Co4B6O13 (I-43m): theory against experiment

### Volume
| source | value | notes |
|---|---|---|
| PBE+U | 9.31 Å³/atom | calculated |
| r²SCAN+U | 9.13 Å³/atom | calculated |
| HSE06 | 9.06 Å³/atom | calculated |
| measured | 9.11 Å³/atom | diffraction |

### Curie-Weiss temperature
| source | value | notes |
|---|---|---|
| r²SCAN+U | -74 K | calculated |
| measured | -190 K | fitted above 100 K, from the magnetic susceptibility, on a single crystal |

### Lattice constant a
| source | value | notes |
|---|---|---|
| PBE+U | 7.538 Å | calculated |
| measured | 7.482 Å | diffraction |